DFT results

Calculations on tetragonal perovskite NaTaO3 with DFT (PBEsol) yield a calculated band gap of 2.30 eV. Experimentally, NaTaO3 (orthorhombic, Pnma) has a band gap of 4.1 eV (direct). Calculations on Al2Se3 in Cc, No. 9 with MACE-MPA-0 (machine-learned potential) yield a volume of 25.8 Å³ per atom. In the lab, it shows a volume of 24.63 Å³/atom (diffraction). Calculations on the (001) surface of baddeleyite-type TiO2 in P21/c (7.4 Å film) with LDA+U (remark: doubtful: it includes the strain energy of another functional's geometry) yield a surface energy of 1.57 J/m². Measurements on TiO2 (rutile, P42/mnm) find a mean surface energy of 2.2 J/m² (calorimetry). Calculations on the (100) surface of θ-Al2O3 in C2/m (17.4 Å film) with HSE06@PBE yield a calculated band gap of 5.97 eV. Measurements on bulk Al2O3 (θ, C2/m) find a band gap of 7.4 eV. Calculations on a Ga atom occupying a Si lattice site (Ga_Si) (next to 3 N and 1 O) in BaSi6N8O in Cm, No. 8 (on 1 of 12 sublattice sites) with HSE06 hybrid DFT yield a calculated widest gap near the Fermi level of 4.739 eV, a calculated gap between filled and empty levels of 0.150 eV, a net spin moment of the cell of 0.999 μB and a largest spin moment on one atom of 0.194 μB. With DFT (PBE), we obtain for YSc4Al2N7 in Cm a mean electron mass of 0.28 electron masses. With DFT-LDA, we obtain for ScInN2 in C2/m, No. 12 (remark: doubtful) a hole mass (harmonic mean over directions) of 0.584 m_e. Calculations on InGaAsSb in P3m1, No. 156 with r2SCAN meta-GGA yield a density of states within about 0.2 eV of the Fermi level of 0.084 states/eV per atom. Calculations on a nanosheet of GeSSe in P3m1, No. 156 (3-layer slab) with DFT-LDA yield a cleavage energy of 0.20 J/m². Calculations on Mo2WSn6 in C222, No. 21 with r2SCAN meta-GGA yield a volume of 19.5 Å³ per atom. With DFT (PBEsol), we obtain for Hg substituting for Al (site 4 of 5) in TiMoAl10 in P312 (1 in 30) (remark: doubtful) a density of states within about 0.4 eV of the Fermi level of 0.520 states/eV per atom. Calculations on Hf2Zr2CN3 in R3m, No. 160 with r2SCAN meta-GGA yield a lattice constant a of 3.245 Å and a lattice constant c of 31.80 Å. Calculations on neutral H in an interstitial position (H_i) in LiFeAs in P4/nmm, No. 129 (24-site supercell, all Δμ = 0 relative to the elemental phases) with DFT (PBE) (remark: doubtful) yield a defect formation energy of 0.39 eV. With PBEsol+D3(BJ), we obtain for a nanosheet of BiSbSe2Te in R3m, No. 160 (2-layer slab) a mean electron mass of 0.09 electron masses. Calculations on a (111)-oriented Ag3Zn surface in Pm-3m, No. 221 (thickness t = 6.9 Å) with vdW-DF yield a density of states within about 0.2 eV of the Fermi level of 0.322 states/eV per atom. With DFT (PBEsol), we obtain for Pd substituting for Ag (next to 10 Ag and 2 Al) in AgAl in P2/m (1 in 16) (remark: doubtful) a density of states within about 0.4 eV of the Fermi level of 0.305 states/eV per atom.